DFT results

InS, freestanding sheet, +0.75% equibiaxial in-plane strain by MS2 -> theoretical direct gap Eg,dir 2.281 eV
marcasite-type FeSe2 (space group Pnnm), -1.2% uniaxial strain along [010] by mBJ (remark: doubtful) -> theoretical direct gap Eg,dir 1.515 eV
ordered Cd0.25Zn0.75O (space group P3m1) by PBE+D3 -> theoretical direct gap Eg,dir 0.195 eV; vs measured: Cd0.25Zn0.75O (alloy, P63mc): band gap = 2.46 eV (film, near-band-edge luminescence)
In3P2Sb (space group Imm2) by r2SCAN meta-GGA -> theoretical direct gap Eg,dir 0.383 eV
BaMgS2 (space group R-3m) by DFT (PBE) -> theoretical direct gap Eg,dir 2.530 eV
LiFeF3 (space group Cmc21), (001)-plane biaxial strain: -1.2% by DFT-LDA (remark: doubtful: the gap is so narrow that the bands may be crossed or inverted) -> theoretical direct gap Eg,dir 0.080 eV
Cs2TiCl3Br3 (space group R3m) by DFT (PBE) -> theoretical direct gap Eg,dir 1.751 eV
ordered Sc0.25Ga0.25Al0.5N (space group Pm) by mBJ -> theoretical direct gap Eg,dir 4.587 eV